DFT results

## SnTe (Pnma)
r²SCAN+rVV10 results
calculated direct band gap: 0.76 eV
experiment: SnTe (rock-salt, Fm-3m): band gap 0.3 eV (0 K, direct)

## Ga2O3 (P-3m1)
DFT-HSE06 results
calculated direct band gap: 4.07 eV
experiment: Ga2O3 (β, C2/m): smallest direct gap 4.9 eV (ARPES)

## CsCdBr3 (P63/mmc)
HSE06+D3 results
calculated direct band gap: 4.16 eV
ρ: 4.82 g/cc
energy relative to competing phases: -23 meV/atom
experiment: optical gap 4.1 eV (experimental value quoted from earlier work), density 4.77 g/cm³ (hexagonal)

## TaVO5 (P21/c, monoclinic)
DFT-HSE06 results
calculated direct band gap: 3.80 eV

## Si4BC4P (P3m1, trigonal)
DFT-r2SCAN results
calculated direct band gap: 2.77 eV

## BaPbSi2O6 (P21, monoclinic)
DFT-HSE06 results
calculated direct band gap: 4.88 eV

## Ag2PdO2 (Immm)
DFT-HSE06 results
calculated direct band gap: 2.28 eV

## spinel MgSc2Se4
DFT-HSE06 results
calculated direct band gap: 2.03 eV
experiment: band gap 2.3 eV (powder, optical absorption)

## In2CrGeO8 (Amm2, orthorhombic)
DFT-r2SCAN results
calculated direct band gap: 1.66 eV

## Hg4In3Ga5S16 (I-4, tetragonal)
DFT-HSE06 results
calculated direct band gap: 2.44 eV

## Hg4Se3S5O28 (P1)
HSE06+D3 results
calculated direct band gap: 4.02 eV
ρ: 4.87 g/cc
energy relative to competing phases: 69 meV/atom

## Y2CF2 (P-3m1, trigonal)
DFT-HSE06 results
calculated direct band gap: 2.15 eV

## AcSBr (R-3m, rhombohedral)
DFT-HSE06 results
calculated direct band gap: 4.26 eV

## Li3AgO2 (Iba2)
DFT-r2SCAN results
calculated direct band gap: 1.92 eV

## AlSe (R3m)
r²SCAN+rVV10 results
calculated direct band gap: 2.63 eV

## LiGa2TaO6 (R3, rhombohedral)
DFT-r2SCAN results
calculated direct band gap: 4.60 eV

## BaNH (Pnma, orthorhombic)
DFT-HSE06 results
calculated direct band gap: 2.48 eV

## LaSBr (P21/c, monoclinic)
DFT-HSE06 results
calculated direct band gap: 3.78 eV

## Cu3PS4 (P63mc)
DFT-HSE06 results
calculated direct band gap: 1.76 eV

## Tl2CdO2Cl4 (Cm, monoclinic)
DFT-HSE06 results
calculated direct band gap: 2.05 eV

## KTlO (C2/m)
DFT-HSE06 results
calculated direct band gap: 2.48 eV

## PbICl (P-3m1, trigonal)
DFT-HSE06 results
calculated direct band gap: 3.32 eV

## Sc4O4SeS (Pmmn, orthorhombic)
DFT-HSE06 results
calculated direct band gap: 3.27 eV

## AlHF2 (Cc, monoclinic)
DFT-HSE06 results
calculated direct band gap: 6.99 eV

## Ba2SrTeO6 (C2/m, monoclinic)
DFT-HSE06 results
calculated direct band gap: 5.35 eV

## LiAgO2 (C2/m, monoclinic)
r²SCAN+rVV10 results
calculated direct band gap: 1.23 eV

## Pb3(AsO4)2 (C2, monoclinic)
DFT-HSE06 results
calculated direct band gap: 4.78 eV

## NaNdTiO4 (P4/nmm, tetragonal)
DFT-HSE06 results
remark: 4f levels left out
calculated direct band gap: 4.34 eV

## AlSbO4 (I41md)
DFT-HSE06 results
calculated direct band gap: 3.52 eV

## Ag2U2O7 (Imma, orthorhombic)
DFT-HSE06 results
calculated direct band gap: 3.02 eV

## RbLi4Pb2Cl13 (P1)
DFT-HSE06 results
calculated direct band gap: 2.72 eV

## La2ZrS5 (Pnma, orthorhombic)
DFT-HSE06 results
calculated direct band gap: 1.87 eV